AlSc2YN4 (Cmmm, no. 65); PET-OMAD-S+D3(BJ) (machine-learned potential); lowest zone-center optical phonon frequency (negative if imaginary) 133.7 cm⁻¹
Mg2SrN2 (P-3m1, no. 164), -0.8% [11-20] uniaxial strain; PBEsol; theoretical band gap 1.82 eV
MoNbTa (I4mm, no. 107), same cell size and shape as TaWMo; PBEsol; electronic density of states near the Fermi level (within about 0.2 eV) 0.819 states/eV per atom; average Fermi velocity 5.760 10⁵ m/s; Drude ħω_p (rms average over x, y and z) 7.701 eV; intraband plasma frequency ωp (E ∥ ab) 8.123 eV; intraband plasma frequency ωp (E ∥ c) 6.777 eV; directionally averaged resistivity–mean free path product 5.966 10⁻¹⁶ Ω m²
VTaC (P3m1, no. 156); PBEsol (remark: without LO-TO splitting); maximum zone-center phonon frequency (no LO-TO splitting) 670 cm⁻¹
xenotime YPO4 (I41/amd, no. 141); PET-OMAD-S (machine-learned potential) (remark: without LO-TO splitting); maximum zone-center phonon frequency (no LO-TO splitting) 1027 cm⁻¹; vs measured: highest zone-centre phonon 1058 cm⁻¹ (Raman)
B2 AgMg; PBE+D3(BJ) (remark: without LO-TO splitting); maximum zone-center phonon frequency (no LO-TO splitting) 218 cm⁻¹
YAl2 (Fd-3m); PBE; average volume per atom 20.3 Å³ per atom
hcp Re; optB88-vdW; electronic density of states near the Fermi level (within about 0.2 eV) 0.825 states/eV per atom; Drude ħω_p (rms average over x, y and z) 7.612 eV; intraband plasma frequency ωp (E ∥ ab) 6.995 eV; intraband plasma frequency ωp (E ∥ c) 8.716 eV; directionally averaged resistivity–mean free path product 5.855 10⁻¹⁶ Ω m²; (ρλ)_ab 6.898 10⁻¹⁶ Ω m²
α-GeTe, -2% (0001) biaxial strain; PET-OMAD-S (machine-learned potential); energy relative to the unstrained structure 4.874 meV per atom; mean biaxial stress (tension positive) -1.517 GPa
InCuPd2 (P3m1, no. 156); PBEsol; lowest zone-center optical phonon frequency (negative if imaginary) 69.77 cm⁻¹; phonon-limited basal-plane resistivity at room temperature 9.410 uOhm cm; c-axis electron-phonon resistivity at room temperature 14.56 uOhm cm; λep 0.276; electronic mean free path at room temperature 11.19 nm
bcc Ta, +1% (001) biaxial strain; spline MEAM (force field); average volume per atom 18.5 Å³ per atom; vs measured: unstrained Ta (Im-3m): volume 18.01 Å³/atom (diffraction)
SnCdZnTe3 (P3m1); HSE06@PBE; theoretical minimum direct band gap 1.579 eV
luzonite Ga3AlAs4 (P-43m); PBEsol; lowest zone-center optical phonon frequency (negative if imaginary) 69.08 cm⁻¹; average lattice thermal conductivity at room temperature 29.36 W/m-K; average lattice thermal conductivity of the isotopically pure crystal at room temperature 29.83 W/m-K
B2 RuZr; LDA; C44 72.43 GPa; Poisson's ratio (Hill) 0.317; isotropic aggregate VP 5.900 km/s; isotropic aggregate VS 3.052 km/s; elastic Debye temperature θD 398.5 K
AlAs, +0.75% (110) biaxial strain; r2SCAN+D3(BJ); lowest zone-center optical phonon frequency (negative if imaginary) 358.4 cm⁻¹
LaSnPb2 (P4/mmm); LDA; average volume per atom 27.4 Å³ per atom
GaInP2 (P3m1, no. 156), +2.4% [0001] uniaxial strain; PBEsol; C33 149.9 GPa; C44 31.96 GPa; energy relative to the unstrained structure 5.521 meV per atom; uniaxial tensile stress (negative in compression) 3.424 GPa; Poisson's ratio (Hill) 0.257; isotropic aggregate VP 5.205 km/s
rock-salt TiN (Fm-3m), -0.5% biaxial strain in the (110) plane; SevenNet-0 (machine-learned potential); energy relative to the unstrained structure 0.761 meV per atom; mean biaxial stress (tension positive) -2.543 GPa
delta-TiH2; r2SCAN; electronic density of states near the Fermi level (within about 0.2 eV) 0.555 states/eV per atom; average Fermi velocity 1.968 10⁵ m/s
Zr3CN2 (I4/mmm); r2SCAN; average volume per atom 12.4 Å³ per atom
rutile SnO2; PBEsol (remark: doubtful); theoretical band gap 0.88 eV; vs measured: band gap 3.6 eV (300 K, optical)
Ga2AlAs3 (I-4m2); PBEsol; average electron effective mass 0.05 m₀
Al2NiRu (P4/mmm, no. 123); PET-OMat-S (machine-learned potential) (remark: without LO-TO splitting); maximum zone-center phonon frequency (no LO-TO splitting) 379 cm⁻¹
MgGeP2 (P3m1, no. 156); AM05; average volume per atom 23.1 Å³ per atom
KS3Br (R3m); PBEsol; formation energy per atom -0.35 eV atom⁻¹
ZnTe (F-43m), +0.8% biaxial strain in the (001) plane; revPBE (remark: without LO-TO splitting); maximum zone-center phonon frequency (no LO-TO splitting) 159 cm⁻¹; vs measured: unstrained ZnTe (zinc blende, F-43m): highest zone-centre phonon 177 cm⁻¹ (single crystal, 300 K, off-resonance Raman)
zinc-blende ZnS (F-43m, no. 216), P = 7.5 GPa; Stillinger-Weber (force field); average volume per atom 18.6 Å³ per atom; vs measured: ZnS (F-43m) at ambient pressure: volume 19.84 Å³/atom (diffraction)
L12 Pt3In (Pm-3m); PBE; average volume per atom 16.6 Å³ per atom; vs measured: volume 15.86 Å³/atom (diffraction)
BN (F-43m); revTPSS; average volume per atom 5.9 Å³ per atom; vs measured: volume 5.91 Å³/atom (diffraction)
RhO2 (P42/mnm), on the lattice of IrO2; PBEsol; mean nearest-neighbour (NN) spacing 1.959 Å; mean bond length between the Rh site and its 6 nearest neighbours 1.982 Å
Nb2HfN3 (I4/mmm, no. 139); PBEsol; density ρ 10.38 g cm⁻³; mean nearest-neighbour (NN) spacing 2.172 Å; lattice parameter a 3.120 Å; c 13.36 Å; mean bond length between the Nb site and its 6 nearest neighbours 2.227 Å
Na3As-type Li3P, +1% (0001) biaxial strain; PBEsol (remark: doubtful); average volume per atom 14.6 Å³ per atom; vs measured: unstrained Li3P (P63/mmc): volume 14.63 Å³/atom (167 K, diffraction)